Al₄GaInN₆ (space group Cm, No. 8) | HSE06@PBE | computed direct band gap: 3.558 eV
beta-CuBr | r²SCAN+D3(BJ) | atomic volume: 22.2 A^3/atom; vs expt.: volume = 23.77 Å³/atom (diffraction)
InBN₂ (space group P-4m2, No. 115) | DFT-PBE | incompressibility: 204 GPa
PtTe2 (space group P-3m1), +2% biaxial strain in the (10-10) plane | DFT (LDA) (remark: doubtful) | average Fermi velocity: 5.374 10⁵ m/s
Mn2PdZn (space group P4/mmm) | PET-OMat-S (machine-learned potential) (remark: not the ground state; without LO-TO splitting) | highest Γ-point phonon frequency: 225 cm⁻¹
delta′-NbN (space group P63/mmc) | DFT-PBEsol | elastic modulus C13: 182.1 GPa | elastic modulus C33: 660.9 GPa | elastic modulus C44: 213.1 GPa | Poisson's ratio νH in the Hill approximation: 0.246 | longitudinal wave speed cL in a polycrystal: 8.551 km/s | aggregate shear-wave velocity VS: 4.965 km/s; vs expt.: NbN (hexagonal epsilon-NbN, P63/mmc): Poisson's ratio = 0.272 (ceramic, 300 K, ultrasonic interferometry), longitudinal speed of sound = 8.77 km/s (ceramic, 300 K, ultrasonic interferometry), transverse speed of sound = 4.91 km/s (ceramic, 300 K, ultrasonic interferometry)
SrPbTa2O6 (space group Fm-3m) | DFT-PBE | DOS near EF (about ±0.4 eV): 0.328 states/eV per atom
CrPSe4, sheet | rSCAN | computed band-gap energy: 0.60 eV
CrNiO₄ (space group Cmcm, No. 63), +1.6% (001) biaxial strain | DFT-PBE (remark: doubtful) | strain energy Es: 3.525 meV atom⁻¹ | average of the two in-plane principal stresses (tension taken as positive): 2.963 GPa
Nb₂SeS (space group P-6m2, No. 187) | DFT-PBEsol (remark: without LO-TO splitting) | highest Γ-point phonon frequency: 350 cm⁻¹
Ag₆STeI₂ (space group C2, No. 5) | DFT-PBE | unit cell dimension a: 7.144 Å | b: 7.373 Å | unit-cell parameter c: 10.21 Å | density ρ: 6.552 g cm⁻³ | average nearest-neighbor distance ⟨dNN⟩: 2.688 Å | lattice parameter β (conventional cell): 91.43 degrees
RbCsCl₂ (space group P4/mmm, No. 123) | DFT-PBE | atomic volume: 34.6 A^3/atom
Al₃Ag₉V₂ (space group P-3m1, No. 164) | DFT-PBE | atomic volume: 18.8 A^3/atom
Si (space group Ia-3, No. 206), +1.5% (001) biaxial strain | DFT-PBE | strain energy Es: 4.532 meV atom⁻¹ | average of the two in-plane principal stresses (tension taken as positive): 2.675 GPa
wurtzite CdS (space group P6₃mc, No. 186) | DFT-PBE | unit cell dimension a: 4.200 Å | unit-cell parameter c: 6.836 Å | density ρ: 4.594 g cm⁻³ | average nearest-neighbor distance ⟨dNN⟩: 2.568 Å | shortest S nearest-neighbour distance: 2.568 Å | distance from S to its farthest first-shell neighbor: 2.574 Å; vs expt.: a = 5.83 Å, density = 4.82 g/cm³ (hexagonal, 298 K)
TiBi₂MgO₆ (space group R3, No. 146), +1.6% (0001) biaxial strain | DFT (LDA) | (0001) out-of-plane strain: -1.147 %
La₂MgO₄ (space group I4/mmm, No. 139) | DFT-PBEsol | me*: 0.55 mₑ
HgMg₂S₂Se (space group P3m1, No. 156) | DFT (LDA) | computed direct band gap: 0.657 eV
CoAl3 (space group Pm-3m), -3% uniaxial strain along [111] | DFT-PBE | DOS near EF (about ±0.2 eV): 0.369 states/eV per atom | strain energy Es: 7.632 meV atom⁻¹ | stress along the uniaxial loading direction (positive for tension): -6.100 GPa
alpha-quartz-type CO₂ | PET-OMat-S (machine-learned potential) (remark: without LO-TO splitting) | highest Γ-point phonon frequency: 1153 cm⁻¹; vs expt.: CO2 (alpha-CO2 (cubic), Pa-3): highest zone-centre phonon = 2344 cm⁻¹ (film, 65 K, infrared transmission spectroscopy)
Al₉ZnMnTa (space group P-6m2, No. 187) | SevenNet-0 (machine-learned potential) (remark: without LO-TO splitting) | highest Γ-point phonon frequency: 358 cm⁻¹
SnCe₂O₆ (space group P-3m1, No. 164) | DFT-PBEsol | static dielectric constant: 26.5
ZB GaAs | DFT-PBEsol | density ρ: 5.295 g cm⁻³ | average nearest-neighbor distance ⟨dNN⟩: 2.451 Å | unit cell dimension a: 5.661 Å | avg. NN distance at the As site (4 neighbors): 2.451 Å; vs expt.: density = 5.32 g/cm³ (cubic, 298 K), a = 5.654 Å (zincblende)
ZnHgSeTe (space group P3m1, No. 156), -1.5% (11-20) biaxial strain | Stillinger-Weber (force field) | strain energy Es: 3.419 meV atom⁻¹ | average of the two in-plane principal stresses (tension taken as positive): -1.302 GPa